Calculated properties

When TmMnGe (Pnma) is measured, the volume is 18.95 Å³/atom (diffraction). With DFT-r2SCAN, we obtain for TmMnGe (Pnma) an atomic volume of 19 Å3/atom.
Calculations on V3SiC (Cmcm) with DFT-r2SCAN yield a mass density of 5.59 g/cm3, a signed distance to the hull of all other phases (positive above) of 26 meV atom⁻¹, an atomization energy per atom of 5.89 eV atom⁻¹ and a density of states at the Fermi level of 0.58 per eV per atom.
With DFT-r2SCAN, we obtain for the (102) surface of MnFe2Ge2 (Pmma) a surface energy per unit area of 1.4 J/m².
Calculations on the (0001) surface of Hf2AsTe2 (R-3m) with DFT-r2SCAN yield a surface energy per unit area of 0.0 J/m².
Calculations on InTiFe2 (Fm-3m) with revTPSS yield a mass density of 8.48 g/cm3 and a density of states at the Fermi level of 0.85 per eV per atom.
Calculations on the (310) surface of CdMg2TeSe2 (Cmc2_1) with r2SCAN+rVV10 yield a surface energy per unit area of 0.5 J/m².
With DFT-r2SCAN, we obtain for β-molybdenum monoboride an average interband ε_2 from 800 to 2500 nm of 37.3, a mean absorption cross section per unit volume of a small sphere in water at wavelengths from 700 to 1350 nm of 3.5 μm² per μm³ and a mean absorption cross section per unit volume of a small sphere in water at wavelengths from 400 to 700 nm of 16.3 μm² per μm³.
Calculations on IrLaO3 (Pnma) with r2SCAN's bands fitted to HSE06's (with spin-orbit coupling) yield an input bandgap (HSE06+SOC) of 2.16 eV.
Calculations on Hf2ScSb (I-4) with DFT-r2SCAN yield a bulk modulus of 99 GPa.
Calculations on the (21-30) surface of ZnMg8N6 (P6_3/mcm) with DFT-r2SCAN yield a surface energy per unit area of 1.5 J/m².
Calculations on Ru2DySi2 (I4/mmm) with DFT-r2SCAN yield a mass density of 8.48 g/cm3, a signed distance to the hull of all other phases (positive above) of -171 meV atom⁻¹ and a density of states at the Fermi level of 0.42 per eV per atom.
Calculations on PdCs2As2 (Cmcm) with r2SCAN+rVV10 yield an elastic shear modulus of 10 GPa and a Young modulus of 27 GPa.
With DFT-HSE06, we obtain for Dy14Pb3S24 (C2) an ε_s of 30.
Calculations on ordered Mg0.75Zn0.25Se (P-43m) with r2SCAN+rVV10 yield a theoretical Kane energy at the minimum direct band gap of 11.16 eV.
Calculations on yttrium borate (R-3c) with G₀W₀@r2SCAN, with spin-orbit coupling where it matters, at 300 K yield a p-type DOS effective mass m_d* at the G₀W₀ level of 6.46 m₀.
Calculations on SnGeS3 (P2_1/c) with r2SCAN+rVV10 yield an elastic shear modulus of 16 GPa and a Young modulus of 37 GPa.